Simulation summary

1. CsCl-type caesium auride (Pm-3m): DFT-r2SCAN computed band gap 1.31 eV [measured: optical gap 2.6 eV (optical absorption)]
2. CuSrBaO2Se (I4/mmm): DFT-PBEsol density of states within about 0.4 eV of the Fermi level 0.345 states/eV per atom, shear modulus (Hill average) 39.03 GPa, Young's modulus (Hill average) 98.60 GPa, highest zone-centre vibration of the computed cell 489.4 cm⁻¹, energy of mixing from Ba2CuO2Se and Sr2CuO2Se in the P4/mmm structure 13.21 meV/atom, Poisson's ratio (Hill average) 0.263
3. La6Sb3Se2S (C2/m): DFT-PBEsol formation energy -1.64 eV per atom
4. PtNiRu2O8 (Immm): DFT-PBEsol bulk modulus 235 GPa